Calculated properties

Q: What does PET-OMat-S (machine-learned potential) give for MoV2N in P4/nmm?
A: The arithmetic mean of the Voigt and Reuss shear moduli is 88.31 GPa, the modulus of elasticity (Hill average) is 235.9 GPa, the elastic stiffness coefficient c11 is 394.4 GPa, the elastic stiffness coefficient c12 is 214.2 GPa, the elastic stiffness coefficient c13 is 139.6 GPa and the elastic stiffness coefficient c33 is 383.8 GPa.

Task: estimate the HSE06 result for Mn2Pt10AsP in I4/mmm (spin polarisation off).
Answer: average volume per atom 15.0 Å3/atom

Task: estimate the r2SCAN result for tetragonal tungsten bronze K2LaNb5O15 in P4/mbm (remark: without LO-TO splitting).
Answer: highest Γ-point phonon frequency 926 cm⁻¹

Q: What does HSE06+D3 give for Sb2Se2Te in R-3m?
A: The average volume per atom is 28.7 Å3/atom.
Experiment gives Sb2Se2Te (R3m) a volume of 28.79 Å³/atom (diffraction).

Task: estimate the MACE-MPA-0 (machine-learned potential) result for Co3Pt in I4/mmm (uniaxial strain ε = -1.5% along [001]).
Answer: average volume per atom 12.2 Å3/atom

Q: What does r2SCAN+D3(BJ) give for HgGaCl4 in P-1 (-1.2% uniaxial strain along [100])?
A: The average volume per atom is 26.6 Å3/atom.

Q: What does r2SCAN give for ordered AlP0.2Sb0.8 in R3m (under biaxial strain of +1.5% in the (0001) plane, other dimensions fixed)?
A: The mh* (harmonic average over directions) is 0.219 mₑ, the E(ε) − E(0) is 5.500 meV per atom and the average in-plane stress (tensile positive) is 2.057 GPa.

Q: What does GAM give for ZrMoSn2S8 in C2/m (uniaxial strain ∥ [100]: +2.4%, transverse dimensions constant)?
A: The density of states N(E) averaged over approximately EF ± 0.4 eV is 0.473 states/eV per atom.

Task: estimate the LC-ωPBE result for SiF4 in C2/c.
Answer: computed bandgap 16.12 eV

Q: What does r2SCAN+rVV10 give for CdI3 in C2 (under biaxial strain of +2.4% in the (100) plane, other dimensions fixed)?
A: The median energy of optical excitations is 5.336 eV.

Q: What does rVV10 give for C2F6Hg2O6S2 in P-1 (at 1.5 gigapascals) (remark: doubtful)?
A: The electron effective mass is 5.89 mₑ.

Task: estimate the r2SCAN result for TiNb3CN3 in P3m1 (under biaxial strain of +1.6% in the (0001) plane).
Answer: density of states N(E) averaged over approximately EF ± 0.2 eV 0.414 states/eV per atom, E(ε) − E(0) 4.221 meV per atom and average in-plane stress (tensile positive) 4.154 GPa

Q: What does PBEsol give for UMo6S8 in R-3 (under biaxial strain of +3% in the (10-10) plane)?
A: The average volume per atom is 17.7 Å3/atom.

Q: What does r2SCAN give for BaLiBiTe3 in P21/m?
A: The average volume per atom is 35.1 Å3/atom.

Task: estimate the MACE-MPA-0 (machine-learned potential) result for Co3RhNi2 in P3m1.
Answer: elastic stiffness coefficient c44 94.24 GPa, Hill-averaged Poisson ratio 0.279, vL (polycrystal) 6.086 km s⁻¹, transverse sound velocity vt of the polycrystalline aggregate 3.370 km s⁻¹ and θD from the mean sound velocity 492.3 K

Q: What does HSE06 give for Ag3Pd3InSb in Imm2 (under biaxial strain of -2.4% in the (010) plane)?
A: The average volume per atom is 17.2 Å3/atom.